orthorhombic MnO₃Y by r2SCAN+U => volume 11.4 Å³ per atom [measured: MnO3Y (P63cm): volume = 12.49 Å³/atom (diffraction)]
MgCrO4 (C2/m) by r²SCAN => density 3.15 g/cm³, energy above competing phases 14 meV/atom, cohesive energy 5.02 eV/atom
Cu3Sc4O8 (R-3m), (0001) surface by r²SCAN => work function 6.15 eV
ordered Ge₀.₅Si₀.₅(10-12) surface (P-3m1) by r²SCAN => surface energy 1.30 J/m²
Cr₂Te₄Zr (Cm) by r2SCAN+rVV10 => volume 26.1 Å³ per atom
Li₂O₅Si₂ (Pbcn), neutral V_O by r²SCAN => change of the net moment by a vacancy 0.00 μB
B₄Re₃(10-11) surface (P6₃/mmc) by r²SCAN => work function 4.90 eV
In3GaSe3 (Pnnm) by HSE => computed least direct gap 0.76 eV, computed band gap with spin-orbit coupling 0.75 eV
Sr3Ga2Ge4O14 (P321), (02-21) surface by r²SCAN => surface energy 1.23 J/m²
Mn5GeB2 (I4/mcm), (105) surface by r²SCAN => surface energy 1.91 J/m²
Hf₅Os₁₂Re₁₂ (I-43m) by r²SCAN => density 19.97 g/cm³, energy above competing phases 88 meV/atom, cohesive energy 7.82 eV/atom, states at Fermi level 0.75 per eV per atom
Sc4ZrN5 (I4/m) by r2SCAN+rVV10 => formation energy -2.25 eV per atom